* AgHg2GaSe3S (Cm): GW (G0W0@HSE06) calculated energy gap 0.71 eV
* PdPt₃Sn₈ (Pm-3m): DFT (PBEsol) calculated energy gap 0.00 eV
* In₃GaP₄ (I-42m), keeping the In₃GaAs₄ lattice: r²SCAN0 calculated energy gap 1.72 eV; vs measured: In0.75Ga0.25P (P63mc): band gap 1.6 eV (nanostructure, 10 K, photoluminescence assigned to band-to-band emission)
* V (Im-3m), ε_[111] = +2.25%, uniaxial: r2SCAN meta-GGA calculated energy gap 0.00 eV; vs measured: unstrained V (Im-3m): band gap 0 eV (a metal, no gap)
* In2AlGa2P4As (Cm), +1.2% uniaxial strain along [100]: GLLB-SC calculated energy gap 1.87 eV
* Ag₂GaSbSe₄ (Cmme), keeping the Ag₂InSbSe₄ lattice: r2SCAN meta-GGA calculated energy gap 0.00 eV
* SrPtO₃ (Imma): HSE06 hybrid DFT calculated energy gap 1.40 eV
* AgAlO2 (P63/mmc): WC calculated energy gap 1.52 eV; vs measured: AgAlO2 (Pna21): band gap 2.83 eV
* URh₂Si₂ (I4/mmm), under biaxial strain of +2.4% in the (110) plane: HSE06 hybrid DFT calculated energy gap 0.00 eV
* ZrMn₆GaGe₅ (P-6m2): HISS calculated energy gap 0.00 eV
* GaAl₂Se₃ (C2/m): r²SCAN-L calculated energy gap 2.02 eV
* La₃Cu₃Sb₄ (I-43d), at a pressure of 6 GPa: HSEsol calculated energy gap 0.45 eV
* W₃NbS₂Se₄Te₂ (P3m1): r²SCAN+D3(BJ) calculated energy gap 0.00 eV
* C4H5IN2O (P-1), at 4 GPa: r²SCAN+D3(BJ) calculated energy gap 3.56 eV
* C₁₈H₁₄O₂Se₂ (P-1): PBEsol+D3 calculated energy gap 0.66 eV
* FeGe₂ (C2/m): HSEsol calculated energy gap 0.00 eV; vs measured: FeGe2 (I4/mcm): band gap 0 eV (metallic, no gap)
* Sn₂Cd₂S₃Te (P4mm), keeping the Pb₂Cd₂S₃Te lattice: DFT (PBEsol) calculated energy gap 0.00 eV
* CuCrO2 (P63/mmc), +1.5% biaxial strain in the (0001) plane: HSE06 hybrid DFT calculated energy gap 3.04 eV; vs measured: unstrained CuCrO2 (R-3m): band gap 3.2 eV
* Hf2SnS4Se2 (P3m1), at 0.5 GPa: HSE12s calculated energy gap 1.27 eV
* Mg₂ScIn₃ (Cmmm), keeping the Mg₂YIn₃ lattice: DFT (PBEsol) calculated energy gap 0.00 eV
* GaB₅N₃Sb₃ (Cm): HSE06 hybrid DFT calculated energy gap 0.00 eV
* Sn₃Mg₂Se₂Te₃ (Immm), under biaxial strain of +1.5% in the (001) plane: DFT-LDA calculated energy gap 0.39 eV
* Ta₉Ir (C2/m): vdW-DF-C09 calculated energy gap 0.00 eV
* Ga2STe2 (Imm2): DFT-LDA calculated energy gap 1.15 eV